compound & symmetry & case & functional & average volume per atom [Å³/atom] & experiment \\
\hline
PtNiAl₂ & Pmn2₁, #31 & uniaxial [010] strain of -4.5% & PET-MAD-S 1.6 (machine-learned potential) & 13 & - \\
B2 NiAl & Pm3̄m, #221 & - & GGA-PBEsol & 12 & volume = 11.96 Å³/atom (diffraction) \\
Hg₃ZnCdSeTe₄ & Cm, #8 & - & PET-MAD-S 1.6 (machine-learned potential) & 33 & - \\
InGa₂Sb₃ & Imm2, #44 & - & PET-MAD-S 1.6 (machine-learned potential) & 31 & - \\